DFT results

rhombohedral As2CCa (R-3m); LDA; hole effective mass mh* harmonically averaged over directions: 0.149 m0; elastic stiffness coefficient c11: 34.74 GPa; elastic stiffness coefficient c12: 26.97 GPa; elastic stiffness coefficient c13: 32.70 GPa; elastic stiffness coefficient c33: 78.63 GPa
GaAl3N4 (I-42m), -1.5% biaxial strain in the (100) plane; PBEsol; hole effective mass mh* harmonically averaged over directions: 0.626 m0; Hill-averaged shear modulus GH: 115.2 GPa; polycrystalline Young's modulus (Hill): 291.9 GPa; energy difference ΔE with respect to the unstrained lattice: 4.283 meV atom⁻¹; average of the two in-plane principal stresses (tension taken as positive): -4.298 GPa
rocksalt barium monosulfide; PBE; hole effective mass mh* harmonically averaged over directions: 0.581 m0
calcite (calcium carbonate); PBEsol; hole effective mass mh* harmonically averaged over directions: 2.456 m0
stishovite (silicon(IV) oxide) (P42/mnm), at p = 4 GPa; PBEsol; hole effective mass mh* harmonically averaged over directions: 1.212 m0; Hill-averaged shear modulus GH: 215.4 GPa; polycrystalline Young's modulus (Hill): 525.5 GPa; elastic stiffness coefficient c11: 443.8 GPa; elastic stiffness coefficient c12: 225.2 GPa; vs measured: SiO2 (P42/mnm) at ambient pressure: Young's modulus = 536.2 GPa (single crystal, Hill average of measured single-crystal constants); SiO2 (stishovite (rutile structure), P42/mnm) at ambient pressure: C11 = 453 GPa (298 K), C12 = 211 GPa (298 K); SiO2 (stishovite, P42/mnm) at ambient pressure: shear modulus = 220 GPa
HfSiC2 (R3m), +2% uniaxial strain along [0001]; rSCAN (remark: doubtful); hole effective mass mh* harmonically averaged over directions: 1.142 m0
wurtzite AlN (P63mc); PW91; hole effective mass mh* harmonically averaged over directions: 0.674 m0
rock-salt NaCl (Fm-3m); TASK; hole effective mass mh* harmonically averaged over directions: 1.802 m0
cubic ordered Mg0.75Hg0.25Se (P-43m); LDA; hole effective mass mh* harmonically averaged over directions: 0.349 m0
cubic indium monophosphide (F-43m), uniaxial [111] strain of +2.4%; PBE+D3(BJ); hole effective mass mh* harmonically averaged over directions: 0.107 m0; vs measured: unstrained InP (F-43m): hole mass = 0.64 m_e
ScInN2 (P-4m2), -0.5% biaxial strain in the (001) plane; PBEsol; hole effective mass mh* harmonically averaged over directions: 1.081 m0; Hill-averaged shear modulus GH: 43.60 GPa; polycrystalline Young's modulus (Hill): 118.8 GPa; elastic stiffness coefficient c11: 235.2 GPa; elastic stiffness coefficient c12: 75.89 GPa
hexagonal ordered Ge0.5Si0.5C (P-6m2), -3% strain along [1-100], no Poisson relaxation; PBE+D3 (remark: doubtful); hole effective mass mh* harmonically averaged over directions: 0.558 m0
tetragonal HgO2Rb2 (I4/mmm); PBEsol; hole effective mass mh* harmonically averaged over directions: 2.117 m0
tetragonal CdSSe2Zn2 (I-4m2); optB88-vdW; hole effective mass mh* harmonically averaged over directions: 0.245 m0
Sc2InAlN4 (R3m); LDA; hole effective mass mh* harmonically averaged over directions: 0.628 m0
zincblende cadmium(II) telluride; r2SCAN; hole effective mass mh* harmonically averaged over directions: 0.207 m0; vs measured: hole mass = 0.72 m_e